How well do first-principles methods describe YPd2B2C (I4/mmm)?

Superconducting temperature. Calculations give 20.8 K with isotropic Eliashberg theory in PBEsol and 22.1 K with anisotropic Eliashberg theory in PBEsol. Measurements give 23 K and 23.2 K (tetragonal).

Lattice constant a. Calculations give 3.728 Å with DFT (PBEsol), 3.752 Å with r2SCAN meta-GGA and 3.774 Å with DFT (PBE). Measurements give 3.71 Å and 3.76 Å.

Band gap. Calculations give 0.00 eV with r2SCAN meta-GGA, 0.00 eV with AM05, 0.00 eV with DFT-LDA, 0.00 eV with DFT (PBE), 0.00 eV with DFT (PBEsol), 0.00 eV with r²SCAN-L, 0.00 eV with MS2, 0.00 eV with LAK, 0.00 eV with PBEsol+DMFT, 0.00 eV with PW91, 0.00 eV with HSE06 hybrid DFT, 0.00 eV with HSE12 and 0.00 eV with AM05+SOC. Experiment gives 0 eV (a metal, no gap).

Lattice constant c. Calculations give 10.79 Å with DFT (PBE), 10.79 Å with r2SCAN meta-GGA and 10.7 Å with DFT (PBEsol). Experiment gives 10.81 Å.